Simulation summary

1. zinc-blende aluminum phosphide (F-43m): PBE theoretical minimum direct energy gap 3.060 eV [expt.: smallest direct gap 3.55 eV (300 K)]
2. Li2PtOsO6 (R-3): MACE-MPA-0 (machine-learned potential) E_f -1.30 eV atom⁻¹
3. Sc2SeTe2, sheet: HSEsol theoretical minimum direct energy gap 1.986 eV
4. cubic SrVO3: PBE V/N 11.5 Å^3/atom [expt.: volume 11.32 Å³/atom (diffraction)]
5. lead telluride (Cmcm): MACE-MPA-0 (machine-learned potential) E_f -0.40 eV atom⁻¹ [expt.: PbTe (Fm-3m): formation enthalpy -70.7 kJ/mol, or -0.366 eV/atom (298 K)]
6. fluorite TiO2 (Fm-3m): LDA V/N 8.9 Å^3/atom [expt.: TiO2 (P42/mnm): volume 10.40 Å³/atom (diffraction)]
7. Mg2SnGeO4 (Cm): LDA average electron effective mass 0.38 m_0
8. Ba2ZrSnO6 (P4/mmm), under biaxial strain of +1.2% in the (110) plane: PBEsol (remark: without LO-TO splitting) ω_max(Γ) 744 1/cm
9. gold(III) oxide (Fdd2): PET-OMat-S (machine-learned potential) V/N 13.8 Å^3/atom [expt.: volume 12.95 Å³/atom (diffraction)]
10. Li2TaNbO6 (P4/mmm): r2SCAN (remark: without LO-TO splitting) ω_max(Γ) 920 1/cm
11. Ba2SrCr2O6 (I4/mmm): PBE+U V/N 15.2 Å^3/atom
12. Au2PdIn (P4/mmm), under biaxial strain of -2% in the (001) plane: PET-MAD-S 1.6 (machine-learned potential) V/N 17.3 Å^3/atom
13. Lu2Bi2AsCl (P3m1): LDA (remark: doubtful: it includes the strain energy of another functional's geometry) E_f -0.66 eV atom⁻¹
14. tetragonal zircon bismuth vanadate, under biaxial strain of +2.4% in the (001) plane: LDA theoretical Eg 2.84 eV
15. CdZn2S3 (P3m1), (0001)-plane biaxial strain: +2.4%, cell clamped out of plane: PET-MAD-S 1.6 (machine-learned potential) energy relative to the unstrained structure 11.05 meV atom⁻¹, mean biaxial stress (tension positive) 3.307 GPa
16. Cd3Pr (R-3m), under biaxial strain of -1% in the (0001) plane: LDA max. atomic spin moment ms 2.205 μB
17. Sn2Ge3Se3Te2 (R3m), -1.2% uniaxial strain along [010]: PBE energy relative to the unstrained structure 0.770 meV atom⁻¹, uniaxial stress σ (positive in tension) -0.726 GPa
18. TaSi2C3 (P3m1), under biaxial strain of -0.5% in the (0001) plane: r2SCAN DOS within ~0.2 eV of EF 0.350 states/eV per atom
19. ScAl3O6 (R3): PBE theoretical Eg 5.13 eV
20. ceria (CeO2) (Fm-3m), under biaxial strain of +0.5% in the (001) plane: PBEsol V/N 13.2 Å^3/atom [expt.: unstrained CeO2 (Fm-3m): volume 13.19 Å³/atom (295 K, diffraction)]
21. Ge5Si9 (Cm), applied [001]–[010] shear of +1.2%: PBE theoretical Eg 0.50 eV
22. Ta4GeC3 (P-43m): WC DOS within ~0.2 eV of EF 0.364 states/eV per atom
23. CoNi2RhAl4 (Pmmm): SevenNet-l3i5 (machine-learned potential) bulk modulus K 171 GPa
24. CuAu-I-type Ga2SbAs, under biaxial strain of +0.5% in the (001) plane: r²SCAN+SOC V/N 25.9 Å^3/atom